Computed values

Crystal & Space group & System & Functional & Remark & Result & lab value \\
\hline
HfN & P63/mmc & (10-10) surface, 8.1 Å film & PBE & - & electron work function 3.13 eV & HfN (Fm-3m): work function 3.7 eV \\
GeSiN2S & Cm & - & MACE-MPA-0 (machine-learned potential) & - & bulk elastic modulus 85 GPa & - \\
Mo₂W₃ (010) & Fmmm & 6.7 Å thin film & RPBE & - & electron work function 4.41 eV & - \\
Ru₂ThGe₂ (100) & I4/mmm & 8.5 Å thin film & r2SCAN+rVV10 & - & electron work function 4.31 eV & - \\
GaAlAs₂ (112̄0) & P3m1 & 4.0 Å thin film & PBE+D3(BJ) & doubtful: it includes the strain energy of another functional's geometry & surface energy σ 0.75 J m⁻² & - \\
Bh PtCo (112̄0) & - & 9.4 Å thin film & PET-OMat-S (machine-learned potential) & - & surface energy σ 2.21 J m⁻² & - \\
Mo3Se5Te & Cm & sheet, 2 layers & rev-vdW-DF2 & doubtful & conduction band minimum below the vacuum level 3.88 eV & - \\
6R-CaSi2 & R-3m & (11-20) surface, 7.8 Å film & PBE & - & electron work function 3.56 eV & - \\
CoNiGe2Si2 & R3m & - & PBE & - & volume per atom 14.4 Å3/atom & - \\
2H-NbSe₂ & - & - & LDA & - & electronic density of states near the Fermi level (within about 0.2 eV) 0.858 states/eV per atom & - \\
1T-TiS2 & P-3m1 & neutral Ti interstitial, under +1.5% of biaxial strain in the (0001) plane, 27-atom cell & r2SCAN+rVV10 & - & electronic density of states near the Fermi level (within about 0.4 eV) 0.380 states/eV per atom & - \\
MnP-type IrSi (100) & Pnma & 5.6 Å thin film & PBEsol & - & electronic density of states near the Fermi level (within about 0.2 eV) 0.843 states/eV per atom & - \\
hexagonal TaSi₂ (0001) & - & 4.4 Å thin film & PBEsol & - & surface energy σ 2.42 J m⁻² & - \\
rutile SnO₂ (001) & P4₂/mnm & 8.1 Å thin film & HSEsol & - & E_vac − E_VBM 7.77 eV & SnO2 (rutile, P42/mnm): ionisation energy 8.5 eV \\
In3GaAlSb5 & R3m & (11-20) surface, 4.5 Å film & PBEsol & - & computed lowest direct band-gap energy E_dir 1.325 eV & - \\
wurtzite HgS & P6₃mc & - & PBE & doubtful & E_f -0.13 eV per atom & HgS (phase not stated): formation enthalpy -58.2 kJ/mol (298 K) \\
ZnMg₂O₃ (101̄0) & P3̄m1 & 5.2 Å thin film & HSE06 & - & computed band gap 2.72 eV & - \\
fcc Cu (111) & - & 10.3 Å thin film & MACE-MPA-0 (machine-learned potential) & - & surface energy σ 1.23 J m⁻² & Cu (Fm-3m): mean surface energy 1.67 J/m² (near melting point) \\
beta-Si3N4 & P63/m & (0001) surface, 5.9 Å film & non-SCC DFTB (tight binding) & - & surface energy σ 1.60 J m⁻² & Si3N4 (phase not stated): mean surface energy 1.8 J/m² (clean powder) \\
NbZrC₂ & R3̄m & - & optB88-vdW & doubtful: it includes the strain energy of another functional's geometry & E_f -0.86 eV per atom & - \\
AlTa (112̄0) & P6̄m2 & 4.4 Å thin film & WC & doubtful: it includes the strain energy of another functional's geometry & surface energy σ 2.11 J m⁻² & - \\
GeC3 & P-4m2 & neutral C vacancy (next to 2 C), 32-atom cell & r2SCAN & - & maximum site-projected spin moment 0.338 μB & - \\
GeO₂ (110) & C222₁ & 13.2 Å thin film & HSE06@PBE & - & E_vac − E_VBM 8.30 eV & - \\
BaSr2MgGe2O8 & P-3m1 & N substituting for O (2-fold site), 1 in 16 & PBE & - & computed maximum gap around the Fermi energy 2.749 eV; computed E_gap (HOMO-LUMO) 0.000 eV & - \\